Computed values

We ran PET-MAD-S 1.6 (machine-learned potential) on Sr3SnS4 [Pm-3m] and found that its aggregate compressional wave velocity V<sub>P</sub> is 4.960 km s⁻¹, its aggregate shear-wave velocity V<sub>S</sub> is 2.881 km s⁻¹ and its Debye temperature derived from elastic moduli is 317.6 K.
When the Ti-Nb-Ir-Cu compound Ti<sub>2</sub>Nb<sub>2</sub>IrCu [#123] (on the lattice of Zr2Ti2IrCu) is calculated with GGA-PBEsol, the computed band gap E<sub>g</sub> is 0.00 eV.
When InB6N4As3 [Imm2] (-2.4% biaxial strain in the (010) plane) is calculated with MS1, the electronic density of states near the Fermi level (within about 0.4 eV) is 0.055 states/eV per atom.
When Zn<sub>3</sub>Se<sub>2</sub>Te [#119] is calculated with LAK, the electron effective mass is 0.13 m_0.
We ran r²SCAN on the yttrium silver selenide YAgSe<sub>2</sub> [#12] (-3% biaxial strain in the (100) plane) and found that its m<sub>h</sub>* (harmonic average over directions) is 0.378 m_0, its E(ε) − E(0) is 13.91 meV per atom and its mean biaxial stress (tension positive) is -2.899 GPa.
When SnSiO<sub>4</sub> [#149] is calculated with PBEsol0, the computed band gap E<sub>g</sub> is 4.50 eV.
When the Ba-Rh-Sn compound BaRh<sub>2</sub>Sn [#194] (-2% biaxial strain in the (10-10) plane) is calculated with HSE, the computed band gap E<sub>g</sub> is 0.00 eV.
We ran MACE-MPA-0 (machine-learned potential) on C15 TaV<sub>2</sub> [#227] and found that its volume is 15.1 Å³ per atom. Experiment gives it a volume of 15.29 Å³/atom (diffraction).
We ran HSE on the Nb-Ru compound Nb<sub>3</sub>Ru [#223] (-1% uniaxial strain along [111]) and found that its volume is 16.7 Å³ per atom.
When the lanthanum copper oxide LaCu<sub>3</sub>O<sub>4</sub> [#223] is calculated with r2SCAN+D3(BJ)-ATM, the electronic density of states near the Fermi level (within about 0.4 eV) is 0.403 states/eV per atom.
We ran GGA-PBEsol on the Pu-Al compound PuAl [#123] (remark: doubtful) and found that its electronic density of states near the Fermi level (within about 0.4 eV) is 2.018 states/eV per atom.
We ran r²SCAN on K<sub>2</sub>MgZrSe<sub>3</sub>S [#12] (C2/m order with 44% unlike pairs) and found that its E<sub>f</sub> is -1.59 eV/atom.